Relaxed structures from a DFT study of Ir on Ce's site in CeO2 (Fm-3m)

They can include metastable forms and reference structures, such as a clean host or a free molecule. Learned potentials proposed many of the starting structures, and made any amorphous part.

A periodic cell (Ce19IrO40, charge -1), relaxed in r2SCAN:
60
Lattice="-2.7188 5.4377 8.1565 8.1565 5.4377 2.7188 -8.1565 5.4377 -2.7188" pbc="T T T"
O -6.87 6.729 -1.636
O -4.184 4.066 -1.347
O -4.123 6.785 -1.333
Ce -2.679 2.655 0.011
Ce -5.476 5.427 -0.045
Ce 0.002 5.438 0
Ce -2.738 8.14 0.04
O -1.338 6.624 1.301
O -6.787 6.788 1.268
O -4.2 9.532 1.331
O 1.084 9.582 1.277
O -1.351 3.919 1.364
O -4.054 4.067 1.378
O 1.377 4.058 1.388
O -4.091 6.783 1.397
O 1.414 6.821 1.357
O -1.68 9.167 1.679
Ce 0.002 2.665 2.684
Ce -2.732 5.412 2.72
Ce 2.713 5.423 2.719
Ce -0.033 8.146 2.719
Ce -5.457 8.162 2.719
Ce -2.717 10.837 2.741
O 6.864 6.494 4.013
O -1.409 6.771 3.964
O 1.399 9.512 4.031
O -1.376 4.063 4.091
O 1.319 4.055 4.071
O -4.115 6.804 4.127
O 1.378 6.791 4.086
O 4.11 6.805 4.079
O -6.827 9.51 4.079
O -4.095 9.524 4.071
O -9.579 9.819 4.143
O -4.035 12.261 4.087
O -1.34 12.252 4.066
O -1.309 9.544 4.194
Ce 0.001 5.478 5.417
Ce -2.684 8.17 5.44
Ce 2.74 8.153 5.439
Ce -5.429 10.892 5.437
Ce 0.014 10.902 5.439
Ce -2.717 13.648 5.475
O -1.037 7.148 6.478
O 1.484 6.783 6.827
O -4.132 9.495 6.802
O 1.374 9.531 6.76
O 1.338 12.248 6.779
O -4.095 12.256 6.771
O -1.366 12.395 6.794
O -3.8 6.732 6.882
O 4.071 9.526 6.892
O -1.38 9.69 6.856
Ce 0.02 8.176 8.117
Ce -0.04 13.658 8.146
Ir -2.717 5.437 8.156
Ce 2.757 10.888 8.204
O 1.406 9.528 9.492
O 1.465 12.25 9.505
O 4.153 9.585 9.794

A periodic cell (Ce19IrO40, charge -1, atomic moments summing to 1.9 μB), relaxed in r2SCAN with forces of up to 0.16 eV/Å left:
60
Lattice="-2.7188 5.4377 8.1565 8.1565 5.4377 2.7188 -8.1565 5.4377 -2.7188" pbc="T T T"
O -6.679 6.914 -1.233
Ce -2.787 2.795 0.015
Ce -5.498 5.438 -0.025
Ce -2.785 8.082 -0.026
O -1.395 4.098 1.341
O 1.336 4.109 1.348
O -1.383 6.831 1.336
O -1.326 9.548 1.327
O -4.102 4.08 1.362
O 4.056 4.054 1.356
O -6.818 6.794 1.411
O -4.097 6.799 1.36
O 1.345 6.755 1.363
O 4.074 6.808 1.361
O -4.068 9.507 1.377
O 1.473 9.384 1.492
Ce 0.055 2.729 2.714
Ce -2.722 5.447 2.72
Ce 2.735 5.433 2.714
Ir 7.002 5.441 2.717
Ce 0.066 8.141 2.718
Ce -5.439 8.159 2.729
Ce -2.769 10.904 2.777
O -1.373 4.099 4.03
O -1.365 6.796 4.021
O -9.371 9.403 3.953
O -1.359 9.522 4.046
O 1.382 4.075 4.077
O -4.094 6.799 4.106
O 1.372 6.801 4.075
O 4.069 6.813 4.102
O 6.834 6.839 4.102
O -6.733 9.513 4.091
O -4.046 9.527 4.08
O 1.336 9.517 4.132
O -4.059 12.24 4.08
O -1.362 12.238 4.078
Ce -2.645 8.156 5.424
Ce -5.423 10.866 5.44
Ce -0.013 10.88 5.441
Ce -2.653 13.614 5.445
Ce -0.018 5.434 5.465
Ce 2.705 8.154 5.453
O -1.238 6.916 6.657
O -4.052 6.768 6.822
O 1.407 6.78 6.809
O -6.766 9.535 6.8
O -4.08 9.475 6.795
O -1.381 9.546 6.784
O 1.34 9.51 6.807
O 4.05 9.528 6.799
O -6.766 12.21 6.791
O -4.083 12.229 6.795
O -1.375 12.211 6.808
O 1.351 12.222 6.805
Ce 2.643 10.853 8.099
Ce -0.049 8.107 8.153
Ce -2.729 10.876 8.151
Ce -0.033 13.629 8.159
O 4.111 9.486 9.486

A periodic cell (Ce19IrO40, charge +1), relaxed in r2SCAN with forces of up to 0.16 eV/Å left:
60
Lattice="-2.7188 5.4377 8.1565 8.1565 5.4377 2.7188 -8.1565 5.4377 -2.7188" pbc="T T T"
O -6.927 6.681 -1.48
O -4.12 4.071 -1.354
O -4.126 6.805 -1.353
Ir 0 0.003 0.001
Ce -2.701 2.701 0.008
Ce -5.445 5.439 -0.022
Ce 0 5.437 -0.001
Ce -2.7 8.18 0.008
O -1.232 9.637 1.237
O 1.246 9.631 1.237
O 1.38 4.058 1.349
O -6.787 6.805 1.31
O 1.381 6.819 1.349
O -4.067 4.08 1.381
O -1.351 4.06 1.378
O -4.065 6.798 1.382
O -1.35 6.823 1.379
O -4.027 9.514 1.366
Ce 0.008 2.701 2.701
Ce -2.728 5.439 2.732
Ce 2.734 5.44 2.725
Ce -5.437 8.158 2.717
Ce 0.011 8.179 2.699
Ce -2.698 10.879 2.712
O 6.913 6.686 3.96
O -1.366 9.511 4.032
O 1.368 9.514 4.03
O -1.365 12.244 4.035
O -1.352 4.072 4.121
O 1.385 4.082 4.065
O -4.087 6.802 4.126
O -1.353 6.806 4.122
O 1.381 6.801 4.063
O 4.124 6.805 4.087
O -6.847 9.513 4.07
O -4.103 9.518 4.09
O -4.097 12.234 4.091
O -9.641 9.633 4.197
Ce -0.019 5.44 5.441
Ce 2.719 8.158 5.438
Ce -5.453 10.876 5.429
Ce 0.007 10.878 5.423
Ce -2.725 8.137 5.454
Ce -2.728 13.617 5.456
O 1.317 6.803 6.788
O -4.097 9.496 6.804
O -1.367 9.496 6.777
O 1.347 9.518 6.774
O 4.07 9.512 6.844
O 1.346 12.237 6.773
O -4.1 12.257 6.805
O -1.37 12.259 6.778
O -3.953 6.683 6.921
O -1.466 6.686 6.915
Ce -0.017 8.138 8.147
Ce -0.017 13.616 8.147
Ce 2.726 10.876 8.177
O 1.403 9.511 9.508
O 1.406 12.243 9.509
O 4.192 9.63 9.632

A periodic cell (Ce19IrO40, charge -3), relaxed in r2SCAN with forces of up to 0.13 eV/Å left:
60
Lattice="-2.7188 5.4377 8.1565 8.1565 5.4377 2.7188 -8.1565 5.4377 -2.7188" pbc="T T T"
O -6.668 6.907 -1.221
Ce -2.709 2.711 0.041
Ce -5.459 5.437 -0.024
Ce -2.709 8.164 0.04
O -1.359 4.109 1.332
O -1.36 6.766 1.332
O -4.081 4.072 1.359
O 1.344 4.104 1.355
O 4.059 4.08 1.378
O -6.803 6.784 1.42
O -4.081 6.802 1.359
O 1.345 6.77 1.355
O 4.059 6.795 1.378
O -4.13 9.524 1.351
O -1.485 9.401 1.488
O 1.489 9.405 1.497
Ce -0.003 2.676 2.686
Ce -2.717 5.437 2.732
Ce 2.702 5.437 2.719
Ce -5.448 8.16 2.718
Ce -0.002 8.199 2.685
Ce -2.688 10.875 2.685
O -1.356 4.058 4.025
O -4.1 6.809 4.039
O -1.356 6.816 4.027
O 1.348 4.072 4.072
O 1.348 6.803 4.072
O 4.026 6.788 4.07
O -9.462 9.47 4.083
O -6.781 9.52 4.069
O -4.068 9.513 4.065
O -1.342 9.535 4.126
O 1.353 9.527 4.139
O -4.068 12.236 4.065
O -1.341 12.214 4.127
O 6.669 6.912 4.208
Ce 0.007 5.437 5.408
Ce -2.71 8.17 5.417
Ce 2.709 8.153 5.437
Ce -5.423 10.875 5.433
Ce -2.71 13.58 5.416
Ce 0.001 10.875 5.472
Ir -2.719 5.438 6.823
O -4.127 6.847 6.806
O -1.306 6.842 6.802
O 1.375 6.792 6.788
O -6.743 9.529 6.782
O -4.058 9.524 6.779
O -1.353 9.517 6.817
O 1.362 9.511 6.826
O 4.057 9.502 6.758
O -6.743 12.222 6.782
O -4.057 12.226 6.78
O -1.353 12.232 6.816
O 1.361 12.239 6.827
Ce 2.704 10.875 8.149
Ce -0.005 8.137 8.21
Ce -2.717 10.875 8.151
Ce -0.005 13.613 8.21
O 4.029 9.465 9.524

A periodic cell (Ce19IrO40, charge -2, atomic moments summing to 0.9 μB), relaxed in r2SCAN with forces of up to 0.14 eV/Å left:
60
Lattice="-2.7188 5.4377 8.1565 8.1565 5.4377 2.7188 -8.1565 5.4377 -2.7188" pbc="T T T"
O -6.665 6.91 -1.219
Ce -2.709 2.722 0.05
Ce -5.461 5.438 -0.02
Ce -2.709 8.153 0.05
O -1.355 4.112 1.335
O 1.353 4.105 1.346
O -1.355 6.763 1.336
O 1.353 6.77 1.347
O -4.133 9.522 1.344
O -4.079 4.073 1.366
O 4.081 4.08 1.367
O -6.808 6.787 1.418
O -4.078 6.802 1.367
O 4.081 6.795 1.367
O -1.489 9.395 1.487
O 1.492 9.402 1.5
Ce 0 2.675 2.679
Ce -2.716 5.438 2.728
Ce 2.71 5.437 2.707
Ce -5.451 8.154 2.712
Ce 0 8.2 2.68
Ce -2.69 10.875 2.671
O -1.357 4.06 4.044
O -1.357 6.815 4.045
O 1.348 4.078 4.067
O -4.097 6.81 4.057
O 1.348 6.796 4.067
O 4.023 6.791 4.062
O -9.488 9.496 4.106
O -6.798 9.522 4.059
O -4.076 9.513 4.06
O -1.352 9.535 4.12
O 1.348 9.525 4.137
O -4.076 12.237 4.06
O -1.351 12.215 4.12
O 6.666 6.918 4.206
Ce 0.03 5.437 5.381
Ce -2.712 8.199 5.391
Ce 2.705 8.158 5.431
Ce -5.431 10.875 5.435
Ce -2.712 13.551 5.391
Ce 0 10.875 5.462
O -4.098 6.822 6.831
O -1.334 6.816 6.825
O 1.357 6.791 6.779
O -6.743 9.529 6.783
O -4.055 9.514 6.77
O -1.355 9.505 6.804
O 1.362 9.515 6.824
O 4.06 9.503 6.776
O -6.743 12.222 6.782
O -4.055 12.236 6.771
O -1.355 12.244 6.804
O 1.362 12.235 6.825
Ir -2.719 5.436 6.912
Ce -2.716 10.875 8.147
Ce 2.686 10.875 8.123
Ce -0.002 8.14 8.219
Ce -0.001 13.609 8.219
O 4.057 9.489 9.549

A periodic cell (Ce19IrO40, atomic moments summing to 1 μB), relaxed in r2SCAN with forces of up to 0.29 eV/Å left:
60
Lattice="-2.7188 5.4377 8.1565 8.1565 5.4377 2.7188 -8.1565 5.4377 -2.7188" pbc="T T T"
O -6.885 6.71 -1.624
O -4.169 4.061 -1.347
O -4.123 6.788 -1.338
Ce -2.675 2.659 0.006
Ce -5.467 5.427 -0.047
Ce -2.727 8.143 0.042
O 1.091 9.608 1.248
O -1.332 6.649 1.312
O -6.783 6.792 1.27
O -4.169 9.526 1.334
O -1.345 3.932 1.364
O -4.05 4.07 1.371
O 1.386 4.055 1.377
O -4.082 6.785 1.392
O 1.416 6.823 1.352
O -1.596 9.245 1.597
Ce 0.008 2.669 2.681
Ce -2.723 5.417 2.72
Ce 2.725 5.421 2.72
Ce -5.448 8.165 2.717
Ce -0.028 8.152 2.707
Ce -2.708 10.828 2.73
O 6.894 6.495 3.985
O -1.391 6.786 3.982
O 1.398 9.512 4.015
O -1.363 4.064 4.095
O 1.327 4.059 4.066
O -4.105 6.8 4.129
O 1.38 6.791 4.079
O 4.125 6.805 4.078
O -6.832 9.511 4.074
O -4.085 9.52 4.071
O -4.04 12.254 4.084
O -1.347 12.252 4.052
O -1.315 9.532 4.173
O -9.594 9.799 4.157
Ce -0.002 5.485 5.421
Ce -2.679 8.159 5.445
Ce 2.739 8.154 5.432
Ce -5.433 10.893 5.429
Ce 0.017 10.895 5.43
Ce -2.715 13.643 5.469
O -1.136 7.042 6.576
O 1.458 6.792 6.813
O -4.126 9.495 6.798
O 1.373 9.531 6.759
O -1.374 9.654 6.839
O 1.343 12.247 6.781
O -4.093 12.263 6.771
O -1.361 12.372 6.782
O -3.814 6.716 6.896
O 4.075 9.521 6.885
Ir -2.708 5.444 8.147
Ce 0.017 8.164 8.107
Ce -0.036 13.655 8.144
Ce -2.713 10.876 8.152
Ce 2.76 10.89 8.199
O 1.417 9.521 9.484
O 1.457 12.251 9.499
O 4.182 9.612 9.789

A periodic cell (Ce19IrO40, charge +2, atomic moments summing to 0.9 μB), relaxed in r2SCAN with forces of up to 0.17 eV/Å left:
60
Lattice="-2.7188 5.4377 8.1565 8.1565 5.4377 2.7188 -8.1565 5.4377 -2.7188" pbc="T T T"
O -6.863 6.744 -1.43
O -4.158 4.08 -1.348
O -4.096 6.819 -1.337
Ir 0.006 0.011 0.006
Ce -2.719 2.727 -0.02
Ce 0.009 5.444 0.003
Ce -5.433 5.47 -0.003
Ce -2.696 8.175 0.049
O 1.19 9.715 1.153
O -6.787 6.804 1.333
O -1.272 9.583 1.306
O -1.343 4.017 1.37
O -4.067 4.095 1.396
O 1.4 4.097 1.366
O -4.061 6.804 1.381
O -1.347 6.784 1.405
O 1.373 6.869 1.352
O -4.046 9.527 1.376
Ce 0.032 2.707 2.706
Ce -2.721 5.429 2.746
Ce 2.747 5.458 2.726
Ce -5.432 8.162 2.72
Ce -0.008 8.169 2.721
Ce -2.701 10.855 2.729
O 6.978 6.612 3.88
O 1.369 9.508 4
O -1.37 12.251 4.008
O -1.34 4.069 4.098
O 1.374 4.079 4.065
O -4.078 6.805 4.11
O 1.398 6.792 4.071
O 4.167 6.814 4.086
O -6.821 9.522 4.067
O -4.088 9.517 4.098
O -1.369 9.506 4.064
O -9.59 9.581 4.141
O -4.11 12.229 4.092
O -1.338 6.812 4.156
Ce -0.008 5.418 5.437
Ce 2.724 8.161 5.439
Ce -5.459 10.896 5.436
Ce 0.009 10.865 5.418
Ce -2.702 13.607 5.444
Ce -2.745 8.148 5.458
O 1.279 6.817 6.796
O -4.111 9.541 6.801
O -1.366 9.454 6.794
O 1.357 9.531 6.766
O -1.36 12.223 6.758
O 1.355 12.24 6.781
O -4.085 12.307 6.814
O -4.005 6.75 6.873
O 4.079 9.505 6.88
O -1.532 6.612 7.002
Ce -0.012 13.607 8.116
Ce 0.007 8.166 8.182
Ce 2.73 10.905 8.166
O 1.449 9.518 9.51
O 1.387 12.252 9.5
O 4.259 9.716 9.728

A periodic cell (Ce19IrO40, charge +5), relaxed in r2SCAN with forces of up to 0.64 eV/Å left:
60
Lattice="-2.7188 5.4377 8.1565 8.1565 5.4377 2.7188 -8.1565 5.4377 -2.7188" pbc="T T T"
O -4.141 4.053 -1.304
O -4.282 6.811 -1.313
Ce -2.689 2.711 0.024
Ce 0.005 5.443 0.022
Ce -2.84 8.021 0.038
Ir -0.296 10.563 0.046
Ce -5.384 5.363 0.096
O -6.799 6.807 1.193
O -1.378 9.464 1.207
O 1.065 9.851 1.342
O -1.34 4.006 1.412
O 1.412 4.015 1.37
O -4.035 4.058 1.403
O -4.09 6.733 1.444
O -1.348 6.765 1.425
O 1.41 6.87 1.371
O -4.064 9.478 1.374
Ce 2.769 5.441 2.728
Ce -5.441 8.171 2.728
Ce -0.012 2.793 2.791
Ce -2.693 5.441 2.795
Ce 0.02 8.131 2.77
Ce -2.727 10.88 2.755
O -1.372 9.533 4.021
O 1.38 4.098 4.095
O 7.153 6.484 4.071
O 1.425 6.78 4.08
O 4.21 6.785 4.08
O -6.885 9.536 4.099
O 1.393 9.481 4.07
O -4.111 9.561 4.097
O -4.069 12.242 4.107
O -1.385 12.287 4.069
O -1.306 4.084 4.16
O -1.312 6.838 4.174
O -4.072 6.862 4.167
O -9.794 9.761 4.245
Ce 0.076 5.454 5.421
Ce -2.737 8.249 5.408
Ce -0.002 10.928 5.4
Ce 2.769 8.154 5.459
Ce -5.487 10.89 5.456
Ce -2.736 13.585 5.461
O 1.389 6.849 6.812
O -1.301 6.897 6.811
O -4.106 9.437 6.818
O -1.346 9.616 6.768
O 1.403 9.597 6.777
O -4.16 12.202 6.828
O -1.374 12.344 6.804
O 1.343 12.278 6.754
O 4.107 9.535 6.889
O -3.853 6.515 6.981
Ce 0.14 8.343 8.111
Ce 2.749 10.93 8.147
O -1.601 6.58 8.155
Ce 0.006 13.605 8.161
O 1.437 9.542 9.496
O 1.453 12.272 9.488
O 4.073 9.496 9.707

A periodic cell (Ce19IrO40, charge +5, atomic moments summing to 3.6 μB), relaxed in r2SCAN with forces of up to 0.32 eV/Å left:
60
Lattice="-2.7188 5.4377 8.1565 8.1565 5.4377 2.7188 -8.1565 5.4377 -2.7188" pbc="T T T"
O -4.126 4.049 -1.317
O -4.246 6.817 -1.298
Ce -2.687 2.713 0.037
Ce 0.011 5.441 0.023
Ce -2.798 8.037 0.027
Ce -5.354 5.372 0.123
Ir -0.2 10.769 0.27
O -1.406 9.559 1.125
O -6.783 6.836 1.2
O 1.41 4.01 1.366
O -4.02 4.055 1.366
O -1.333 4.053 1.434
O -1.333 6.812 1.411
O 1.415 6.871 1.371
O -4.065 9.471 1.381
O -4.067 6.748 1.463
O 1.111 9.925 1.461
Ce 2.788 5.441 2.719
Ce -5.439 8.17 2.728
Ce -0.011 2.848 2.844
Ce -2.678 5.441 2.795
Ce 0.021 8.147 2.759
Ce -2.75 10.875 2.751
O -1.379 9.54 3.99
O 1.412 4.133 4.102
O 1.433 6.803 4.069
O 4.22 6.779 4.068
O -1.291 6.853 4.129
O -6.966 9.54 4.107
O -4.137 9.547 4.096
O 1.392 9.497 4.097
O -4.09 12.212 4.08
O -1.385 12.262 4.089
O -1.294 4.099 4.234
O 7.184 6.631 4.207
O -4.047 6.849 4.206
Ce 0.111 5.507 5.386
Ce 2.772 8.17 5.44
Ce -2.715 8.264 5.383
Ce 0.013 10.936 5.398
Ce -2.767 13.503 5.398
Ce -5.508 10.867 5.462
O -1.302 6.901 6.711
O 1.364 12.279 6.749
O 1.397 6.847 6.809
O -4.089 9.354 6.822
O 4.12 9.53 6.769
O -1.341 9.624 6.753
O 1.415 9.597 6.775
O -4.148 12.082 6.829
O -1.345 12.335 6.805
O -3.933 6.375 7.137
O -2.08 15.095 7.109
O -1.428 6.58 8.1
Ce 0.156 8.352 8.092
Ce 2.755 10.9 8.123
Ce 0.034 13.546 8.175
O 3.918 9.276 9.368
O 1.412 9.551 9.509
O 1.452 12.268 9.471

A periodic cell (Ce19IrO40, charge +4, atomic moments summing to 0.9 μB), relaxed in r2SCAN with forces of up to 0.43 eV/Å left:
60
Lattice="-2.7188 5.4377 8.1565 8.1565 5.4377 2.7188 -8.1565 5.4377 -2.7188" pbc="T T T"
O -4.138 4.059 -1.309
O -4.27 6.817 -1.308
Ce -2.675 2.685 0.012
Ce 0.001 5.44 0.023
Ce -2.816 8.056 0.043
Ce -5.382 5.36 0.092
Ir -0.256 10.592 0.057
O -6.797 6.805 1.185
O -1.388 9.461 1.234
O -1.346 4.001 1.407
O 1.407 4.009 1.375
O -4.037 4.054 1.401
O -4.084 6.738 1.439
O -1.352 6.753 1.421
O 1.393 6.861 1.373
O -4.083 9.481 1.379
O 1.081 9.83 1.357
Ce 2.759 5.441 2.733
Ce -5.443 8.17 2.73
Ce -2.716 10.875 2.749
Ce -0.025 2.785 2.787
Ce -2.698 5.439 2.792
Ce 0.014 8.139 2.763
O -1.371 9.532 4.034
O 1.367 4.09 4.099
O 7.156 6.499 4.09
O 1.423 6.776 4.087
O 4.209 6.782 4.078
O -6.876 9.537 4.099
O 1.396 9.481 4.078
O -4.109 9.551 4.098
O -4.068 12.24 4.102
O -1.375 12.283 4.08
O -1.314 4.085 4.151
O -1.318 6.833 4.157
O -4.076 6.852 4.159
O -9.755 9.712 4.234
Ce 0.062 5.453 5.431
Ce -2.743 8.232 5.417
Ce 0.004 10.921 5.406
Ce 2.767 8.15 5.463
Ce -5.478 10.892 5.451
Ce -2.733 13.591 5.47
O 1.336 12.283 6.747
O 1.398 6.848 6.822
O -1.285 6.914 6.76
O -4.105 9.45 6.815
O -1.349 9.617 6.778
O 1.401 9.592 6.78
O -4.157 12.208 6.829
O -1.375 12.326 6.808
O 4.105 9.533 6.887
O -3.909 6.558 6.972
O -1.584 6.607 8.124
Ce 0.142 8.34 8.108
Ce 2.751 10.932 8.166
Ce -0.018 13.621 8.161
O 1.43 9.547 9.505
O 1.426 12.27 9.491
O 4.097 9.514 9.698

A periodic cell (Ce19IrO40, charge +4, atomic moments summing to 2.8 μB), relaxed in r2SCAN with forces of up to 0.35 eV/Å left:
60
Lattice="-2.7188 5.4377 8.1565 8.1565 5.4377 2.7188 -8.1565 5.4377 -2.7188" pbc="T T T"
O -4.113 4.066 -1.327
O -4.256 6.83 -1.325
Ce -2.693 2.704 0.025
Ce 0.012 5.427 0.037
Ce -2.796 8.063 -0.036
Ce -5.349 5.378 0.122
Ir -0.137 10.735 0.242
O -1.342 9.513 1.053
O -6.79 6.833 1.201
O -4.031 4.05 1.343
O -1.359 4.034 1.433
O 1.358 4.013 1.378
O 4.004 4.166 1.386
O -4.07 6.755 1.449
O -1.319 6.806 1.424
O 1.42 6.88 1.385
O -4.039 9.489 1.396
O 1.152 9.907 1.485
Ce 2.768 5.45 2.736
Ce -5.419 8.17 2.731
Ce -0.036 2.835 2.846
Ce -2.678 5.46 2.779
Ce 0.033 8.146 2.76
Ce -2.735 10.89 2.755
O -1.368 9.548 3.967
O 1.406 4.122 4.116
O 1.425 6.802 4.082
O 4.223 6.788 4.083
O -1.289 6.863 4.146
O -6.929 9.535 4.103
O 1.394 9.502 4.118
O -4.119 9.562 4.098
O -4.096 12.231 4.093
O -1.397 12.283 4.11
O -1.295 4.119 4.235
O 7.194 6.587 4.21
O -4.043 6.861 4.212
Ce 0.099 5.49 5.413
Ce 2.771 8.171 5.448
Ce -2.706 8.268 5.369
Ce 0.004 10.955 5.406
Ce -5.497 10.868 5.453
Ce -2.811 13.56 5.46
O -1.292 6.923 6.723
O -1.334 9.638 6.747
O 4.143 9.565 6.715
O 1.358 12.277 6.739
O 1.392 6.84 6.811
O -4.078 9.3 6.822
O 1.417 9.586 6.786
O -1.349 12.359 6.831
O -4.128 12.006 6.859
O -3.917 6.264 7.125
O -1.883 15.154 7.12
O -1.512 6.709 8.127
Ce 0.145 8.366 8.098
Ce 2.763 10.842 8.151
Ce 0.035 13.564 8.176
O 3.716 9.114 9.214
O 1.467 12.284 9.485

A periodic cell (Ce19IrO40, charge +7, atomic moments summing to 1.8 μB), relaxed in r2SCAN with forces of up to 0.32 eV/Å left:
60
Lattice="-2.7188 5.4377 8.1565 8.1565 5.4377 2.7188 -8.1565 5.4377 -2.7188" pbc="T T T"
O -4.166 4.069 -1.307
O -4.286 6.827 -1.301
Ce -2.726 2.754 0.02
Ce 0.005 5.446 0.017
Ir -0.358 10.483 0.028
Ce -5.389 5.372 0.103
Ce -2.856 7.99 0.062
O -6.809 6.814 1.191
O -1.387 9.444 1.235
O 1.027 9.875 1.271
O -1.338 3.989 1.412
O 1.42 4.033 1.365
O -4.045 4.056 1.408
O -4.098 6.728 1.45
O 1.422 6.882 1.363
O -4.058 9.471 1.381
O -1.345 6.752 1.452
Ce 2.788 5.453 2.728
Ce -5.443 8.178 2.73
Ce -0.003 2.824 2.804
Ce -2.691 5.43 2.797
Ce 0.02 8.098 2.788
Ce -2.764 10.873 2.769
O 7.237 6.414 4.011
O -1.386 9.531 4.003
O 1.37 9.483 4.04
O -1.404 12.279 4.023
O 1.396 4.111 4.09
O 1.435 6.78 4.069
O 4.232 6.785 4.075
O -6.915 9.538 4.099
O -4.121 9.563 4.103
O -4.092 12.241 4.101
O -1.302 4.092 4.182
O -1.299 6.839 4.226
O -4.063 6.865 4.179
O -9.893 9.859 4.25
Ce 0.109 5.454 5.39
Ce 2.759 8.157 5.448
Ce -2.734 8.283 5.368
Ce -0.01 10.932 5.383
Ce -2.751 13.545 5.42
Ce -5.504 10.884 5.451
O -1.344 9.612 6.75
O 1.348 12.277 6.74
O 1.362 6.862 6.804
O -4.105 9.406 6.817
O 1.428 9.624 6.752
O -4.178 12.171 6.835
O -1.385 12.368 6.777
O 4.12 9.535 6.888
O -3.757 6.405 6.99
O -1.267 6.94 7.001
Ce 0.207 8.421 8.139
Ce 2.742 10.936 8.114
O -1.563 6.605 8.22
Ce 0.034 13.572 8.156
O 1.463 9.576 9.513
O 1.489 12.284 9.476
O 4.038 9.434 9.721

A periodic cell (Ce19IrO40, charge +7, atomic moments summing to 3.6 μB), relaxed in r2SCAN with forces of up to 0.17 eV/Å left:
60
Lattice="-2.7188 5.4377 8.1565 8.1565 5.4377 2.7188 -8.1565 5.4377 -2.7188" pbc="T T T"
O -4.181 4.092 -1.301
O -4.273 6.845 -1.284
Ce -2.787 2.81 0.012
Ce -0.008 5.44 0.014
Ir -0.227 10.421 0.031
Ce -5.397 5.399 0.12
Ce -2.821 8.027 0.059
O -6.81 6.832 1.182
O 1.41 6.849 1.35
O -1.368 9.472 1.256
O 1.092 9.747 1.297
O -1.36 3.994 1.412
O 1.414 4.026 1.37
O -4.065 4.09 1.408
O -4.069 9.486 1.379
O -4.086 6.754 1.473
O -1.352 6.752 1.455
Ce 2.787 5.468 2.725
Ce -5.447 8.175 2.737
Ce -0.005 2.861 2.811
Ce -2.698 5.44 2.819
Ce 0.017 8.099 2.786
Ce -2.806 10.873 2.757
O 7.262 6.463 3.915
O -1.403 9.539 4.006
O -1.402 12.274 3.955
O 1.393 4.121 4.093
O 1.431 6.789 4.071
O 4.216 6.814 4.07
O -6.9 9.535 4.1
O 1.36 9.498 4.056
O -4.13 9.565 4.093
O -4.109 12.234 4.099
O -1.302 4.098 4.179
O -1.302 6.845 4.232
O -4.061 6.854 4.242
O -9.806 9.734 4.219
Ce 0.116 5.453 5.396
Ce -2.734 8.316 5.368
Ce -0.013 10.932 5.364
Ce -2.751 13.535 5.409
Ce 2.746 8.167 5.451
Ce -5.515 10.896 5.459
O 1.341 12.271 6.731
O 1.352 6.868 6.811
O -4.123 9.419 6.808
O -1.348 9.591 6.751
O 1.409 9.62 6.766
O -4.173 12.173 6.835
O -1.382 12.325 6.752
O 4.102 9.527 6.881
O -1.274 6.911 6.971
O -3.805 6.443 7.16
Ce 0.191 8.41 8.147
Ce 2.713 10.929 8.108
Ce 0.014 13.571 8.146
O -1.477 6.501 8.201
O 1.461 9.588 9.509
O 1.468 12.299 9.463
O 4.094 9.441 9.679

A periodic cell (Ce19IrO40, charge +6, atomic moments summing to 1 μB), relaxed in r2SCAN with forces of up to 0.15 eV/Å left:
60
Lattice="-2.7188 5.4377 8.1565 8.1565 5.4377 2.7188 -8.1565 5.4377 -2.7188" pbc="T T T"
O -4.157 4.067 -1.306
O -4.285 6.825 -1.304
Ce -2.704 2.729 0.015
Ce 0 5.439 0.019
Ir -0.308 10.539 0.034
Ce -5.386 5.366 0.104
Ce -2.828 8.017 0.052
O -6.807 6.811 1.18
O -1.375 9.469 1.234
O 1.061 9.816 1.309
O -1.344 3.995 1.407
O 1.413 4.021 1.369
O -4.037 4.058 1.402
O -4.085 6.732 1.442
O 1.416 6.863 1.365
O -4.06 9.472 1.38
O -1.346 6.76 1.45
Ce 2.784 5.454 2.729
Ce -5.443 8.17 2.729
Ce -0.019 2.81 2.8
Ce -2.689 5.432 2.799
Ce 0.025 8.115 2.775
Ce -2.751 10.883 2.759
O -1.386 9.531 4.002
O -1.398 12.278 4.047
O 1.391 4.102 4.09
O 7.181 6.457 4.051
O 1.434 6.779 4.071
O 4.221 6.792 4.073
O -6.908 9.539 4.1
O 1.377 9.479 4.059
O -4.125 9.565 4.099
O -4.099 12.243 4.102
O -1.305 4.087 4.17
O -1.302 6.84 4.226
O -4.066 6.862 4.162
O -9.852 9.81 4.23
Ce 0.104 5.444 5.387
Ce 2.762 8.161 5.448
Ce -2.748 8.279 5.368
Ce -0.006 10.928 5.385
Ce -2.748 13.554 5.437
Ce -5.502 10.886 5.457
O 1.338 12.282 6.737
O 1.358 6.861 6.806
O -4.105 9.416 6.813
O -1.343 9.598 6.753
O 1.421 9.618 6.766
O -4.172 12.178 6.834
O -1.382 12.346 6.794
O 4.118 9.531 6.883
O -3.809 6.454 6.963
O -1.272 6.923 6.975
Ce 0.196 8.409 8.14
Ce 2.752 10.935 8.126
O -1.584 6.593 8.214
Ce 0.013 13.587 8.162
O 1.457 9.573 9.516
O 1.474 12.283 9.478
O 4.062 9.457 9.699
